Computed values

Calculations on Ag2P (P6/mmm, no. 191) with r2SCAN yield a mean density of states in a window of roughly ±0.2 eV centred on EF of 0.358 states/eV per atom and a Fermi velocity averaged over the Fermi surface of 7.839 10⁵ m/s.
Calculations on ordered Al0.5Ga0.5Sb (P4/mmm, no. 123) with PBEsol yield a bulk modulus of 67 GPa.
With revPBE, we obtain for TiVGe4 (F222, no. 22) a bulk modulus of 105 GPa.
With PET-OMat-S (machine-learned potential), we obtain for Ag5NiSn2 (Pmmn, no. 59) ((100)-plane biaxial strain: +0.8%) a strain energy Es of 0.606 meV/atom and a mean in-plane stress σ∥ (positive = tensile) of 0.664 GPa.
Calculations on KNaBeF4 (P63, no. 173) with SevenNet-0 (machine-learned potential) yield a lowest zone-centre optic mode frequency (negative when imaginary) of -31.87 cm^-1.
With LDA, we obtain for ordered ReS1.5Te0.5 (P3m1, no. 156) (remark: doubtful: it includes the strain energy of another functional's geometry) a heat of formation of -0.30 eV per atom.
With SevenNet-0 (machine-learned potential), we obtain for ordered Sb2Te0.5Se0.5 (P-3m1, no. 164) a G_Hill of 11.81 GPa, a Young's modulus E in the Hill approximation of 31.88 GPa, a C11 of 63.56 GPa, a C12 of 27.30 GPa, a C13 of 27.04 GPa and a C33 of 38.16 GPa.
With r2SCAN, we obtain for cubic BaTiO3 (Pm-3m) (+1% uniaxial strain along [111]) a computed lowest direct bandgap of 2.186 eV. In experiments on unstrained BaTiO3 (Pm-3m), the band gap is 3.41 eV (thermal gap from high-temperature equilibrium conductivity (above 600 C), conductivity minimum vs PO2).
With PBEsol, we obtain for ordered Ga0.75Al0.25N (P3m1, no. 156) (uniaxial strain ε = +1.6% along [0001]) a computed lowest direct bandgap of 2.160 eV. Experiment gives Ga0.75Al0.25N (alloy, P63mc) a band gap of 3.95 eV (film, 106 nm, 300 K, spectroscopic ellipsometry).
With PBEsol, we obtain for ordered GaAs0.8Sb0.2 (Cm, no. 8) (uniaxial strain ε = +1.5% along [010]) a computed lowest direct bandgap of 0.172 eV.
Calculations on MgRuP2 (R3m, no. 160) with PBE yield a volume per atom of 20.8 Å³/atom.
With WC, we obtain for LiBr (P63/mmc, no. 194) a computed lowest direct bandgap of 4.618 eV. As measured, LiBr (rock salt, Fm-3m) has a band gap of 7.6 eV (mostly low-temperature values).
With r2SCAN, we obtain for SrAg2Ga (R-3m, no. 166) a heat of formation of -0.27 eV per atom.
Calculations on ordered Cd0.8Zn0.2Te (Cm, no. 8) with PBEsol yield a me* of 0.06 m0.
Calculations on NaCrP2S7 (C2, no. 5) ((001)-plane biaxial strain: -1.2%) with PET-OMat-S (machine-learned potential) yield a volume per atom of 25.1 Å³/atom.
With MS2, we obtain for Sc2GaAlO6 (R3, no. 146) (remark: doubtful: it includes the strain energy of another functional's geometry) a heat of formation of -3.14 eV per atom.
With PBEsol, we obtain for AlBP2 (P3m1, no. 156) a mean density of states in a window of roughly ±0.4 eV centred on EF of 0.309 states/eV per atom.
Calculations on HfO2 (Pbca, no. 61) ((001)-plane biaxial strain: +2.4%) with PBE yield a lattice parameter along the a axis of 5.297 Å, a b lattice parameter of 5.444 Å, a unit-cell parameter c of 10.02 Å, a volumetric mass density of 9.674 g/cm^3, a mean nearest-neighbour distance of 2.106 Å and a minimum distance from Hf to its nearest neighbors of 2.060 Å. In experiments on HfO2 (Pbca), a = 5.06, b = 10.017, c = 5.228 Å (diffraction, on the paper's own axes). In experiments on unstrained HfO2 (phase not stated), the density is 10.1 g/cm³.
With PBE, we obtain for Pb2ZrTiO6 (Pmm2, no. 25) a heat of formation of -2.40 eV per atom.
With LDA, we obtain for a two-dimensional (2D) nanosheet of ordered In0.5Ga0.5S (remark: doubtful) a hole eff. mass (directional harmonic avg.) of 2.246 m0.
With PBE+D3(BJ), we obtain for SbNbP2Br2 (P-6m2) a heat of formation of 0.02 eV per atom.
With HSE06@PBE, we obtain for Pb2P2S7 (C2, no. 5) (uniaxial strain ε = -0.5% along [001]) a computed lowest direct bandgap of 2.747 eV.
With PBE, we obtain for SrBaZr2O6 (Pmm2, no. 25) (remark: doubtful: it includes the strain energy of another functional's geometry) a heat of formation of -3.24 eV per atom.
Calculations on ordered Sn0.5Ge0.5 (P63mc, no. 186) with r2SCAN yield a mean density of states in a window of roughly ±0.2 eV centred on EF of 0.019 states/eV per atom, a G_Hill of 36.33 GPa, a Young's modulus E in the Hill approximation of 89.38 GPa, a relative energy E_rel (reference: P3m1 structure) of -44.13 meV/atom, a ν_VRH of 0.230 and a Vickers hardness predicted by an empirical model of 5.485 GPa.